At the LDA level, AlInSb2 in P-4m2 (-0.75% uniaxial strain along [001]) shows an average transverse strain of 0.259 %.
According to PBE, B1 NaF (-2% isotropic strain within the (001) plane) has an average volume per atom of 12.7 Å^3/atom. In experiments on unstrained NaF (Fm-3m), the volume is 12.44 Å³/atom (303 K, diffraction).
At the PBE level, orthorhombic WSnO5 in Pmn21, No. 31 shows an average electron effective mass of 0.65 m_0.
According to PBEsol, trigonal CoFeO2 in P3m1, No. 156 has a net magnetization of 1.70 μ_B/atom.
At the PBEsol level, tetragonal AgCoCa2 in P4/mmm, No. 123 (-1% isotropic strain within the (001) plane) shows an ε_zz (z normal to the (001) plane) of 1.221 %.
According to rev-vdW-DF2, hexagonal B3N2As in P63/mmc, No. 194 (in the unit cell of B3N2P) (remark: doubtful: the gap is so narrow that the bands may be crossed or inverted) has a calculated lowest direct band-gap energy E_dir of 0.134 eV.
According to GFN1-xTB (tight binding), TiO2(B) (-1.5% isotropic strain within the (001) plane) has an energy difference ΔE with respect to the unstrained lattice of 4.628 meV atom⁻¹ and a mean in-plane stress σ_∥ (positive = tensile) of -4.820 GPa.
At the PBE level, cubic Sr3BaF8 in Pm-3m, No. 221 shows an average volume per atom of 17.7 Å^3/atom.
According to PBE, monoclinic Hf2N2O in Cm, No. 8 has a directional harmonic mean hole mass ⟨1/m_h*⟩⁻¹ of 1.278 m_0.
According to HSE06, cubic BiCs3 in Fm-3m, No. 225 (in the unit cell of Cs3Sb) has a calculated bandgap of 0.90 eV. Experimentally, unstrained BiCs3 (β, Fm-3m) has a band gap of 0.55 eV.
According to PBEsol, Au4InSb in R3 has an E_f of -0.05 eV/atom.
At the PBE level, cubic Pd13Mn4La6 in Im-3m, No. 229 shows a net magnetization of 0.00 μ_B/atom.
At the PBE level, cubic BiIn in Fm-3m, No. 225 shows a DOS within ~0.2 eV of E_F of 0.632 states/eV per atom and a mean Fermi velocity ⟨v_F⟩ of 11.18 10⁵ m/s.
According to r²SCAN, monoclinic GeCO4 in C2, No. 5 has a directional harmonic mean hole mass ⟨1/m_h*⟩⁻¹ of 3.891 m_0.
At the HSE06 level, trigonal ZnCdO2 in P3m1, No. 156 shows a calculated lowest direct band-gap energy E_dir of 1.491 eV.
At the PBEsol level, rhombohedral BiLiSe3 in R-3c, No. 167 shows a minimum optical phonon frequency ω_min at the Γ point (imaginary modes negative) of -86.66 cm⁻¹.
At the PBEsol level, trigonal HgMgSeTe in P3m1, No. 156 shows a calculated bandgap of 0.17 eV.
According to LDA, tetragonal GaIn2As3 in I-4m2, No. 119 (remark: without LO-TO splitting) has a highest optical phonon frequency at Γ of 247 cm⁻¹.
According to PET-OMat-S (machine-learned potential), cubic NiCoRuCu in F-43m, No. 216 has an elastic stiffness c11 of 132.1 GPa, an elastic stiffness c12 of 150.8 GPa and an elastic stiffness c44 of 108.7 GPa.
According to PBEsol, orthorhombic NiCoGeSi in Pmm2, No. 25 (-2.25% axial strain along [100] at fixed cross-section) has an average nearest-neighbour interatomic distance of 2.338 Å, a minimum first-shell coordination distance d_min of Ge of 2.370 Å and a maximum distance from Ge to its first-shell neighbors of 2.864 Å.
According to PBEsol, rhombohedral CrAgS2 in R3m, No. 160 (↑↓↑↓ spin stacking of (10-11) planes) has a ρ of 5.447 g cm⁻³ and an average nearest-neighbour interatomic distance of 2.367 Å.
At the GFN1-xTB (tight binding) level, wurtzite SiGe (uniaxially strained by +2.4% along [11-20]) shows a calculated lowest direct band-gap energy E_dir of 0.764 eV.
At the AM05 level, C14 Al2Hf ((0001)-plane biaxial strain: +3%, cell clamped out of plane) (remark: doubtful: the average over energy may be far from the value at the Fermi level itself, and can even change the other way) shows a DOS within ~0.4 eV of E_F of 0.412 states/eV per atom.
At the PBEsol level, monoclinic Ni2AuPtSi4 in Pm, No. 6 shows a DOS within ~0.2 eV of E_F of 0.384 states/eV per atom.
At the Tersoff (force field) level, 4H-Ge (-2% isotropic strain within the (0001) plane) shows a minimum optical phonon frequency ω_min at the Γ point (imaginary modes negative) of 78.01 cm⁻¹.
According to PET-OMAD-S (machine-learned potential), CaCuP in P63/mmc (+3% uniaxial strain along [0001]) has a minimum optical phonon frequency ω_min at the Γ point (imaginary modes negative) of 94.96 cm⁻¹.
According to PBE+D3(BJ), rhombohedral W2S3Se in R3m, No. 160 has an a-axis lattice constant of 3.188 Å, a length of lattice vector c of 36.69 Å, a ρ of 8.375 g cm⁻³ and an average nearest-neighbour interatomic distance of 2.430 Å.
At the PBEsol level, tetragonal MoZnCa2O6 in I4/m, No. 87 (in the unit cell of Sr2ZnMoO6) shows a minimum optical phonon frequency ω_min at the Γ point (imaginary modes negative) of -137.0 cm⁻¹, an average electronic part of the relative permittivity of 5.524, a long-wavelength index of refraction (isotropic average) of 2.350 and a double refraction (n_e − n_o) of -0.005.
At the HSEsol level, trigonal Zr3HfSe8 in P-3m1, No. 164 ((0001)-plane biaxial strain: +1.5%, cell clamped out of plane) shows a calculated bandgap of 0.71 eV.
At the TPSS level, hexagonal AcN in P63mc, No. 186 (+1.5% isotropic strain within the (0001) plane) shows an energy difference ΔE with respect to the unstrained lattice of 2.262 meV atom⁻¹ and a mean in-plane stress σ_∥ (positive = tensile) of 0.968 GPa.
According to PBE, a two-dimensional structure of CdTeMoO6 (+1% in-plane biaxial strain) has an electron affinity of 4.58 eV.
At the PET-OMAD-S (machine-learned potential) level, FeSi-type RuSi shows an average volume per atom of 12.9 Å^3/atom.